half-Heusler PtYSb by BEEF-vdW → a 6.654 Å; vs measured: a = 6.516 Å (diffraction)
cubic RhAs3 in Im-3, cubic by HSE06 → a 8.455 Å; vs measured: a = 8.445 Å (skutterudite)
CrB-type YSi in Cmcm, orthorhombic by r2SCAN → a 4.287 Å, lattice constant b 10.561 Å, unit cell dimension c 3.840 Å; vs measured: a = 4.25 Å (on the paper's own axes)
tetragonal CsO2 in I4/mmm, tetragonal by RPBE → a 4.646 Å, unit cell dimension c 7.677 Å; vs measured: a = 6.25 Å (C11, CaC2 type, face-centred tetragonal cell)
trigonal MnBr2 in P-3m1, trigonal by PBE0 → a 3.887 Å, unit cell dimension c 7.188 Å; vs measured: a = 3.869 Å (CdI2 type)
MnP-type CrAs by optB86b-vdW → a 5.509 Å, lattice constant b 3.598 Å, unit cell dimension c 6.080 Å; vs measured: a = 5.741, b = 3.486, c = 6.222 Å (diffraction, on the paper's own axes)
perovskite BaZrS3 in Pnma by vdW-DF2 → a 7.285 Å, lattice constant b 10.221 Å, unit cell dimension c 7.180 Å; vs measured: a = 7.056, b = 9.962, c = 6.996 Å (distorted perovskite (GdFeO3 type), single crystal, 100 K, Pnma setting, single-crystal X-ray diffraction, on the paper's own axes)
fcc Ir in Fm-3m, cubic by BEEF-vdW → a 3.883 Å; vs measured: a = 3.84 Å (fcc, 298 K)